Simulation summary

We ran vdW-DF2 on VS (space group Pnma) and found that its DOS near EF (about ±0.2 eV) is 0.860 states/eV per atom.
When AuPtBa₂ (space group #38) is calculated with r2SCAN+SOC, the DOS near EF (about ±0.2 eV) is 0.569 states/eV per atom and the avg. Fermi velocity vF is 4.910 10⁵ m/s.
When Bi₂SnIn₂ (space group #12) (+0.5% biaxial strain in the (100) plane) is calculated with HSE06 (remark: doubtful), the DOS near EF (about ±0.2 eV) is 0.387 states/eV per atom.
We ran HSE06 on TiVMoIr (space group F-43m) and found that its DOS near EF (about ±0.2 eV) is 0.160 states/eV per atom and its avg. Fermi velocity vF is 3.797 10⁵ m/s.
When TaRu3 (space group I4/mmm) (on the lattice of WRu3) is calculated with HSE06, the DOS near EF (about ±0.2 eV) is 0.711 states/eV per atom and the avg. Fermi velocity vF is 6.169 10⁵ m/s.
We ran MN15-L on Al₃V₂ (space group #12) (+2% uniaxial strain along [001], other dimensions held) and found that its DOS near EF (about ±0.2 eV) is 0.332 states/eV per atom.
When PtCu3 (space group Pm-3m) (+2.4% biaxial strain in the (001) plane, other dimensions held) is calculated with HSE06, the DOS near EF (about ±0.2 eV) is 0.278 states/eV per atom, the avg. Fermi velocity vF is 8.738 10⁵ m/s, the strain energy per atom is 14.30 meV atom⁻¹ and the ⟨σ∥⟩ (tension positive) is 6.962 GPa.
When Cu₃La₄Ge (space group #25) (+2.4% biaxial strain in the (001) plane, other dimensions held) is calculated with LDA, the DOS near EF (about ±0.2 eV) is 1.193 states/eV per atom.
We ran mBEEF on Nb2GaC MAX phase (space group P63/mmc) (+1.5% biaxial strain in the (0001) plane, other dimensions held) and found that its DOS near EF (about ±0.2 eV) is 0.435 states/eV per atom, its strain energy per atom is 9.729 meV atom⁻¹ and its ⟨σ∥⟩ (tension positive) is 6.426 GPa.
When V₃Ti₂C₄ (space group #12) (at 4 GPa) is calculated with r2SCAN+D3(BJ), the DOS near EF (about ±0.2 eV) is 0.398 states/eV per atom.
When In₂PtPd (space group #225) is calculated with BEEF-vdW, the DOS near EF (about ±0.2 eV) is 0.394 states/eV per atom, the avg. Fermi velocity vF is 9.317 10⁵ m/s, the Hill shear modulus is 24.86 GPa, the polycrystalline Young's modulus (Hill) is 69.42 GPa, the elastic constant C11 is 127.9 GPa and the elastic constant C12 is 103.5 GPa.
When Pt₂Mo (space group #71) (-1.5% uniaxial strain along [100], other dimensions held) is calculated with LDA, the DOS near EF (about ±0.2 eV) is 0.621 states/eV per atom and the avg. Fermi velocity vF is 5.262 10⁵ m/s.
We ran HSE12s on Rh2ZnAl (space group P4/mmm) and found that its DOS near EF (about ±0.2 eV) is 0.210 states/eV per atom and its avg. Fermi velocity vF is 9.450 10⁵ m/s.
When Ga₄Co₃Mn (space group #123) is calculated with HSE06, the DOS near EF (about ±0.2 eV) is 0.295 states/eV per atom, the spin polarization near the Fermi level is -27.46 % and the largest single-site spin moment (m_max) is 4.262 μB.
We ran HSE06 on BiTiS₂ (space group #187) (+3.6% shear strain between [11-20] and [0001]) and found that its DOS near EF (about ±0.2 eV) is 0.150 states/eV per atom, its spin polarization near the Fermi level is 10.04 %, its largest single-site spin moment (m_max) is 0.700 μB, its strain energy per atom is 0.753 meV atom⁻¹ and its shearing stress (τ) is 0.317 GPa.
When Ti4AuGaC2 (space group P-6m2) is calculated with r²SCAN (remark: doubtful: the average over energy may be far from the value at the Fermi level itself, and can even change the other way), the DOS near EF (about ±0.2 eV) is 0.609 states/eV per atom.
When PdWSi₂ (space group #123) is calculated with HSE06, the DOS near EF (about ±0.2 eV) is 0.359 states/eV per atom and the avg. Fermi velocity vF is 5.041 10⁵ m/s.
When HgNaRb₂F₆ (space group #225) (on the lattice of Rb2NaZnF6) is calculated with r2SCAN+SOC (remark: doubtful: the average over energy may be far from the value at the Fermi level itself, and can even change the other way), the DOS near EF (about ±0.2 eV) is 0.825 states/eV per atom.
We ran LDA on TiTaV2Ge2 (space group P4mm) and found that its DOS near EF (about ±0.2 eV) is 0.479 states/eV per atom.
We ran PBEsol on AuPt₂Mg₃ (space group #123) (-0.75% biaxial strain in the (110) plane) and found that its DOS near EF (about ±0.2 eV) is 0.240 states/eV per atom, its strain energy per atom is 1.098 meV atom⁻¹ and its ⟨σ∥⟩ (tension positive) is -1.448 GPa.
We ran PBEsol+SOC on CoFeVGe (space group #216) (on the lattice of VFeCoSi) and found that its DOS near EF (about ±0.2 eV) is 0.540 states/eV per atom, its largest single-site spin moment (m_max) is 1.009 μB and its highest atom-resolved orbital moment mL in absolute value is 0.024 μB.
When SnInTi₄C₂ (space group #187) is calculated with PBEsol, the DOS near EF (about ±0.2 eV) is 0.371 states/eV per atom, the Hill shear modulus is 104.8 GPa, the polycrystalline Young's modulus (Hill) is 252.9 GPa, the elastic constant C11 is 295.6 GPa, the elastic constant C12 is 80.20 GPa and the elastic constant C13 is 68.24 GPa.
When Mn3FeAl4 (space group P4/mmm) (+3% biaxial strain in the (110) plane, other dimensions held) is calculated with LDA, the DOS near EF (about ±0.2 eV) is 0.865 states/eV per atom, the spin polarization near the Fermi level is -32.59 % and the largest single-site spin moment (m_max) is 2.018 μB.
When YMg₃ (space group #221) is calculated with HSE12, the DOS near EF (about ±0.2 eV) is 0.613 states/eV per atom and the avg. Fermi velocity vF is 6.464 10⁵ m/s.
We ran LDA on ZrAgAl (space group I4mm) and found that its DOS near EF (about ±0.2 eV) is 0.489 states/eV per atom and its avg. Fermi velocity vF is 4.376 10⁵ m/s.
When Ga₃LaMg₄ (space group #123) is calculated with HSE06, the DOS near EF (about ±0.2 eV) is 0.312 states/eV per atom.
We ran HISS on AlCu₂Mn Heusler alloy (space group #225) and found that its DOS near EF (about ±0.2 eV) is 0.262 states/eV per atom, its spin polarization near the Fermi level is -23.02 % and its largest single-site spin moment (m_max) is 4.414 μB. Experimentally, it has an ordered moment of 3.7 μB (for Mn, 77 K, neutron diffraction).
We ran HISS+SOC on L12 Pt₃Ti (at 4 GPa) and found that its DOS near EF (about ±0.2 eV) is 0.194 states/eV per atom and its avg. Fermi velocity vF is 3.597 10⁵ m/s.
When NiCu6Zn (space group P4/mmm) is calculated with HSE06, the DOS near EF (about ±0.2 eV) is 0.259 states/eV per atom.
We ran HSE06 on C₃Si₇ (space group #160) (remark: doubtful: this method may have relaxed the cell to another structure than the given one) and found that its DOS near EF (about ±0.2 eV) is 0.117 states/eV per atom.
When SrAg2Ga (space group R-3m) (+1.6% uniaxial strain along [1-100], other dimensions held) is calculated with OFR2, the DOS near EF (about ±0.2 eV) is 0.489 states/eV per atom and the avg. Fermi velocity vF is 6.857 10⁵ m/s.
We ran PBEsol on AuMoZr₂ (space group #123) and found that its DOS near EF (about ±0.2 eV) is 0.788 states/eV per atom, its avg. Fermi velocity vF is 3.974 10⁵ m/s, its Hill shear modulus is 40.20 GPa, its polycrystalline Young's modulus (Hill) is 111.0 GPa, its elastic constant C11 is 231.6 GPa and its elastic constant C12 is 131.4 GPa.